fcc YH2: theory against experiment

Lattice constant a: calculated: DFT-PBEsol 5.153 Å; BLYP 5.256 Å; hybrid DFT (HSE06) 5.19 Å; rev-vdW-DF2 5.198 Å; DFT-PBE 5.206 Å; BEEF-vdW 5.216 Å; PBE0 5.19 Å; DFT (LDA) 5.114 Å; HSEsol 5.153 Å; r2SCANh 5.197 Å; r2SCAN+rVV10 5.188 Å; DFT (r2SCAN) 5.201 Å; LAK 5.254 Å; optB86b-vdW 5.193 Å | expt.: 5.2 Å (fcc (beta phase, fluorite type), 300 K, quoted from earlier experiments)
Volume: calculated: r2SCAN+D3(BJ)-ATM 11.6 Å³/atom; B3LYP 11.92 Å³/atom; PET-MAD-S 1.6 (machine-learned potential) 11.81 Å³/atom; PET-OMATPES (a learned potential that was trained on r2SCAN), at its own relaxed structure and not DFT's 11.74 Å³/atom; DFT (r2SCAN) 11.73 Å³/atom; PBE0 11.65 Å³/atom; DFT (LDA) 11.15 Å³/atom; r2SCAN+SOC 11.72 Å³/atom; PET-OMAD-S (machine-learned potential) 11.39 Å³/atom; DFT-PBEsol 11.4 Å³/atom; optB88-vdW 11.51 Å³/atom; vdW-DF-cx 11.45 Å³/atom; MACE-MPA-0 (a learned potential that was trained on PBE), at its own relaxed structure and not DFT's 11.86 Å³/atom; r2SCANh 11.7 Å³/atom | expt.: 11.71 Å³/atom (diffraction); 12.02 Å³/atom (diffraction)
Formation energy: calculated: PET-OMATPES (a learned potential that was trained on r2SCAN), at its own relaxed structure and not DFT's -0.814 eV/atom; vdW-DF3-opt2 -0.788 eV/atom; revTPSS -0.817 eV/atom; PBE0 -0.782 eV/atom; r2SCAN0 -0.823 eV/atom; vdW-DF2 -0.745 eV/atom; hybrid DFT (HSE06) -0.801 eV/atom; revPBE+D3 -0.767 eV/atom; PBE+D3 -0.78 eV/atom; PET-MAD (a learned potential that was trained on r2SCAN), at its own relaxed structure and not DFT's -0.825 eV/atom; DFT-PBEsol -0.791 eV/atom; DFT (LDA) -0.899 eV/atom; RPA@r2SCAN -0.764 eV/atom; SCAN -0.814 eV/atom | expt.: -225 kJ/mol, or -0.777 eV per atom (formation enthalpy); -221.8 kJ/mol, or -0.7663 eV/atom (formation enthalpy, cubic, 298 K); -219.6 kJ/mol, or -0.7587 eV/atom (formation enthalpy, quoted from Khatamian and Manchester's Y-H assessment); -226 kJ/mol, or -0.782 eV/atom (formation enthalpy)